Calculated properties

| compound | symmetry | system | experiment | theory | calculated energy band gap [eV] |
|---|---|---|---|---|---|
| tetragonal HfO2 | - | - | HfO2 (phase not stated): band gap 5.9 eV | HSE06@PBE | 6.46 |
| InGa6AlN8 | P-42m | +2.4% biaxial strain in the (001) plane | - | HSE06@PBE | 2.33 |
| ordered Sn0.25Ge0.25Si0.5O2 | No. 1 | +0.5% biaxial strain in the (001) plane | - | DFT (LDA) | 2.94 |
| Al3PAsSb | No. 156 | - | - | DFT-HSE06 | 1.24 |
| CoCuSi4 | No. 166 | at 2 GPa | - | DFT-PBE | 0.00 |
| BaAg2ZrTe4 | No. 35 | +1% uniaxial strain along [010] | - | B3LYP | 2.42 |
| MgZn2O3 | No. 8 | - | MgZn2O3 (alloy, P63mc): band gap 3.99 eV (film, optical transmission) | DFT (LDA) | 1.57 |
| ordered Ba0.5Sr0.5TiO3 | No. 160 | -1% biaxial strain in the (0001) plane | Ba0.5Sr0.5TiO3 (alloy, Pm-3m): optical gap 3.96 eV (film) | PBEsol+SOC | 2.05 |
| ordered Ga0.5Al0.5P0.75As0.25 | No. 6 | - | - | PBE+D3(BJ) | 1.30 |
| α-CsPbI3 | - | - | - | HSE06@PBE | 1.72 |
| In2GaAl5N8 | P3m1 | +1.6% biaxial strain in the (0001) plane | - | DFT-PBEsol | 0.98 |
| WNi2 | No. 139 | - | - | DFT-PBE | 0.00 |
| γ-CuI | No. 216 | - | band gap 2.95 eV (298 K) | PBEsol+D3 | 1.63 |
| MgPb2Se2Te | No. 44 | +1.5% biaxial strain in the (010) plane | - | GLLB-SC | 1.49 |
| ordered Ta0.5Nb0.5N | No. 5 | -1.2% uniaxial strain along [100] | - | WC | 0.44 |
| Ga2Se3 | No. 167 | at 2 GPa | Ga2Se3 (β, Cc) at ambient pressure: band gap 1.98 eV (300 K, indirect, optical absorption) | DFT-PBEsol | 0.00 |
| Cs4BiTaCl12 | R-3m | - | - | PBE0@PBE | 3.05 |
| SrSnO3 | P63mc | - | SrSnO3 (Pnma): optical gap 3.88 eV (298 K, direct allowed, undoped sample, UV-visible absorption) | r2SCAN+rVV10 | 3.01 |
| ordered In0.75Ga0.25P | No. 215 | -1% uniaxial strain along [110] | In0.75Ga0.25P (P63mc): band gap 1.6 eV (nanostructure, 10 K, photoluminescence assigned to band-to-band emission) | PBE0@PBE | 1.91 |
| SiSn | Cm | -2% biaxial strain in the (100) plane | - | DFT-PBEsol | 0.00 |
| PtSn2 | P31m | - | - | DFT-PBE | 0.00 |
| Hf3ZrO8 | P-4m2 | - | - | DFT-PBE | 4.47 |
| Tl2InBiF6 | No. 225 | - | - | PBE0@PBE | 1.41 |
| ordered In0.25Ga0.75S | No. 156 | - | - | HSE06@PBE | 2.07 |
| ordered Hf0.5Ti0.5NbN2 | No. 10 | +0.5% uniaxial strain along [001] | - | DFT-PBEsol | 0.00 |
| RbNaO | No. 129 | at 6 GPa | - | HSE06@PBE | 3.12 |
| HfVSiGe | No. 25 | +3.6% biaxial strain in the (001) plane | - | DFT-r2SCAN | 0.00 |
| Ge5HfN8 | No. 82 | - | - | PBE0@PBE | 3.48 |
| rutile GeO2 | No. 136 | +1.5% uniaxial strain along [001], other dimensions held | unstrained GeO2 (rutile, P42/mnm): band gap 4.68 eV (10 K, optical absorption) | GW (G₀W₀@PBEsol) | 3.30 |
| NbAlB4 | No. 47 | - | - | WC | 0.00 |
| CoRh2O4 | No. 227 | -2% biaxial strain in the (001) plane | - | DFT-r2SCAN | 0.88 |
| NbWMo2 | No. 35 | -3% uniaxial strain along [100] | - | DFT-r2SCAN | 0.00 |